DFT results

| Compound | Symmetry | experiment | Theory | Remark | Result |
|---|---|---|---|---|---|
| Hf4V3C3Cl7F | P3m1 | - | r2SCAN, for the best-conducting or the mean polarisation | above a zero of ε1 at 0.47 eV that is too damped to count | energy ħω_pl of the lowest plasma resonance (highest-conductivity or mean polarisation) 21.60 eV |
| NaNbO3 | P-31c | - | r2SCANh | - | magnetic moment per atom 0.00 μ_B/atom |
| Cu4B9Se9 | P-1 | - | r²SCAN | - | decomposition energy ΔEd (compound minus competing phases) 10 meV per atom |
| CsCuO | P-3m1 | - | r2SCAN+U | - | shear modulus G 10 GPa; Young's modulus of elasticity 27 GPa |
| CaCu2Si | P6_3/mmc | - | r²SCAN | - | D_calc 4.58 g/cm³; decomposition energy ΔEd (compound minus competing phases) -4 meV per atom; E_coh 3.98 eV per atom; DOS at the Fermi level 0.30 per eV per atom |
| Gd2AsO2 | Cmce | - | r²SCAN | - | enthalpy of formation -2.91 eV per atom |
| GeSe | R3m | GeSe (Pnma): bulk modulus = 37.9 GPa | r²SCAN | - | bulk modulus B 31 GPa |
| Bi3InTe4 | Pm | - | G₀W₀@r2SCAN | - | G0W0 band narrowing at the Fermi level (r2SCAN starting point) -5 %; r2SCAN+G0W0 occupied QP bandwidth 6.41 eV; quasiparticle residue ZF at the Fermi surface in G₀W₀ starting from r2SCAN 0.74 |